Simulation summary

Calculations on orthorhombic-I HfO2 (space group Pbca) with DFT (r2SCAN) yield an average volume per atom of 11 A^3/atom. Experiment gives it a volume of 11.04 Å³/atom (diffraction).
With DFT (r2SCAN), we obtain for a random alloy of Mn0.75Rh0.25Sn2 (space group I4/mcm) an average volume per atom of 21 A^3/atom.
Calculations on a statistically disordered mixed crystal of Ba0.75Sr2.25GeO (space group Pnma) with r²SCAN+rVV10 yield an average volume per atom of 27 A^3/atom.
With DFT (r2SCAN), we obtain for chalcopyrite TlCuS2 (space group I-42d) an average volume per atom of 22 A^3/atom. Measurements on it find a volume of 21.87 Å³/atom (diffraction).
Calculations on a statistically disordered mixed crystal of Mo3Ge0.25Ga0.75 (space group Pm-3n) with DFT (r2SCAN) yield an average volume per atom of 15 A^3/atom.
Calculations on a statistically disordered mixed crystal of W0.65Zr0.35S2 (space group R3m) with r²SCAN+rVV10 yield an average volume per atom of 20 A^3/atom.
With DFT (r2SCAN), we obtain for a random alloy of Nb2Al0.5Ga0.5C (space group P63/mmc) an average volume per atom of 14 A^3/atom.
Calculations on a random alloy of AgIn0.35Ga0.65Te2 (space group I-42d) with r²SCAN+rVV10 yield an average volume per atom of 31 A^3/atom.
Calculations on CaSb2O4 (space group C2/m) with r²SCAN+rVV10 yield an average volume per atom of 16 A^3/atom.
With r²SCAN+rVV10, we obtain for a random alloy of MoS0.233Te1.767 (space group P63/mmc) an average volume per atom of 25 A^3/atom.
With r²SCAN+U, we obtain for Nb9WO25 (space group C2) an average volume per atom of 14 A^3/atom.
Calculations on a statistically disordered mixed crystal of V0.125Ti0.875O2 (space group P42/mnm) with r²SCAN+U (remark: The cell didn't keep the structure that is given, since the atoms of one kind of site moved 0.10 Å together, so its values are those of a distorted form) yield an average volume per atom of 10 A^3/atom.
With r²SCAN+rVV10, we obtain for YUSe4 (space group C2/m) an average volume per atom of 30 A^3/atom.
Calculations on a statistically disordered mixed crystal of Ni0.733Co0.267Al (space group Pm-3m) with DFT (r2SCAN) yield an average volume per atom of 12 A^3/atom.
With DFT (r2SCAN), we obtain for BiMn7O12 (space group Im-3) an average volume per atom of 10 A^3/atom.
With DFT (r2SCAN), we obtain for Sr4PdO6 (space group R-3c) an average volume per atom of 15 A^3/atom.
Calculations on La2Mo2O9 (space group P1) with DFT (r2SCAN) yield an average volume per atom of 14 A^3/atom.
Calculations on Ag3F8 (space group P21/c) with DFT (r2SCAN) yield an average volume per atom of 14 A^3/atom. In the lab, it shows a volume of 13.71 Å³/atom (diffraction).
Calculations on Sc8C2N3 (space group C2/m) with DFT (r2SCAN) yield an average volume per atom of 15 A^3/atom.
With DFT (r2SCAN), we obtain for a statistically disordered mixed crystal of FeSnZr (space group I4/mcm) (remark: The cell didn't keep the structure that is given, since it was strained by 4%, so its values are those of a distorted form) an average volume per atom of 19 A^3/atom.
With r²SCAN+rVV10, we obtain for SrCaNiGa (space group R3m) an average volume per atom of 29 A^3/atom.
Calculations on La4P2Se (space group R-3m) with r²SCAN+rVV10 yield an average volume per atom of 30 A^3/atom.
With r²SCAN+U, we obtain for a statistically disordered mixed crystal of La0.125Y0.875VO3 (space group Pnma) an average volume per atom of 11 A^3/atom.
Calculations on Li2TaNbO6 (space group R3) with DFT (r2SCAN) yield an average volume per atom of 11 A^3/atom.